Computed values

Ce7Ni3 (space group P63mc, hexagonal) was studied in rev-vdW-DF2, where its formation energy equals -0.16 eV/atom.
FeSi-type OsSi was studied in r2SCAN-L, where its formation energy equals -0.25 eV/atom. When OsSi (P213) is measured, the formation enthalpy is -65.2 kJ/mol (298 K).
Na2O2 (space group P-62m, hexagonal) was studied in r2SCAN+D3, where its formation energy equals -1.25 eV/atom. When Na2O2 (P-62m) is measured, the formation enthalpy is -510.9 kJ/mol (298 K).
NiB (space group Cmcm) was studied in HSEsol, where its formation energy equals -0.29 eV/atom. Experiment gives it a formation enthalpy of -46 kJ/mol (quoted from thermochemical reference data).
TlAsSe2 (space group P21/c, monoclinic) was studied in revTPSS, where its formation energy equals -0.24 eV/atom.
calcite-type CdCO3 was studied in LAK, where its formation energy equals -1.60 eV/atom. Measurements on CdCO3 (R-3c) find a formation enthalpy of -1.556 eV/atom.
C15 LaRh2 (space group Fd-3m) was studied in MACE-MPA-0 (a learned potential that was trained on PBE), at its own relaxed structure and not DFT's, where its formation energy equals -0.70 eV/atom.
Cs2CuCl4 (space group Pnma) was studied in DFT (LDA), where its formation energy equals -1.56 eV/atom.
Within HSEsol, Heusler Ni2HfAl (space group Fm-3m) is found to have a formation energy of -0.67 eV/atom. Experiment gives it a formation enthalpy of -232.8 kJ/mol, or -0.6032 eV/atom (high-temperature direct synthesis calorimetry).
CaB3O3(OH)5·4H2O (space group P21/c) was studied in HSE06+D3, where its formation energy equals -1.65 eV/atom.
thio-LISICON Li4GeS4 was studied in DFT (r2SCAN), where its formation energy equals -1.21 eV/atom.
Within DFT (PBEsol), beta-GeS2 (space group P21/c, monoclinic) is found to have a formation energy of -0.33 eV/atom. In the lab, it shows a formation enthalpy of -125 kJ/mol (at 298 K, by fluorine bomb calorimetry).